Within r2SCAN+rVV10, BaRhB (P4/nmm, #129) is found to have a volume of 25 Å³/atom.
Within constrained RPA (on r2SCAN's bands without spin), terbium chromate(V) (TbCrO4) (I4_1/amd, #141) (bands: r2scan) is found to have a repulsion U in the frontier d bands by constrained RPA of 3.8 eV, a Hund's coupling J in the frontier d bands by constrained RPA of 0.39 eV, a ratio U/W of the frontier d bands by constrained RPA of 3.57 and a ratio of the cost of moving an electron between two ions to its orbitals' spread by hopping of 4.02.
KMgCl3 (Pm-3m) was studied in r2SCAN, where its density equals 2.29 g/cm³. In experiments on KMgCl3 (phase not stated), the density is 2.2 g/cm³.
Nd2Mg3Te5 (P-3m1) was studied in r2SCAN+rVV10, where its volume equals 28 Å³/atom.
Ce2Au2ZnGe (Pmc21) was studied in the Hubbard-I limit (on PBEsol, with multiplets scaled to measurement), where its f ion's valence in the Hubbard-I limit equals 3 and its energy to bring an electron from the filled bands into the f shell, in the Hubbard-I limit equals 3.6 eV.
CsCuHfTe2S (Cmcm) was studied in HSE06, where its calculated band gap equals 0.6 eV.
SnTa2MoS6 (P6_322, #182) was studied in HSE06, where its calculated least direct gap equals 1.17 eV.
Within r2SCAN, Cs2NiSb2 (Pnma, #62) is found to have a net moment of 0.0 μB/atom.